## CsCuICl₂ in I4/mcm
r²SCAN+rVV10 results
E_f: -1.24 eV atom⁻¹

## cubic antiperovskite Ca₃SbN, temperature: 300
self-consistent phonons (a learned potential corrected by r²SCAN, on DFT's structure as the potential relaxed it when warm) results
static ω_min in the supercell (SCPH, r2SCAN-corrected ML potential, T = 300 K): 58 1/cm
static frequency of the softest cell-doubling mode at 300 K (SCPH, r2SCAN-corrected potential): 74 1/cm
static SCPH frequency of the lowest zone-center optical mode at 300 K using an r2SCAN-corrected MLIP: 114 1/cm
static ω of the lowest optical phonon at Γ (if polar, T = 300 K, SCPH, r²SCAN-corrected ML potential): 114 1/cm
anharmonicity measure σ at 300 K from SCPH with an r2SCAN-corrected potential: 0.19
volume at 300 K from SCPH with an r2SCAN-corrected machine-learned potential: 23.09 Å3/atom
measured: volume 22.87 Å³/atom (diffraction)

## LiAuAs₂Te₄ in C2/m
r²SCAN+rVV10 results
density: 6.82 g/cc
E_coh: 2.90 eV atom⁻¹

## Hg₂Nb₂O₆Se in I4̄2d
r2SCAN results
density: 7.80 g/cc
decomposition energy (negative if stable): 58 meV per atom
E_coh: 4.97 eV atom⁻¹

## Li₂MgPb₃ in P4/mmm
r2SCAN results
ratio of the second-largest to the largest principal plasma energy: 1

## LiCaYN₂ in P3m1
G₀W₀@r²SCAN results
smallest direct quasiparticle gap from G0W0 on top of r2SCAN: 3.82 eV
G₀W₀/r²SCAN gap difference Eg(direct) − Eg(fundamental): 0.05 eV

## RbLiIBr in Cmcm
r2SCAN results
cell volume per atom: 35.2 Å3/atom

## MoSi in Pm-3m
PBEsol results
net magnetic moment μ: 0.00 μB/atom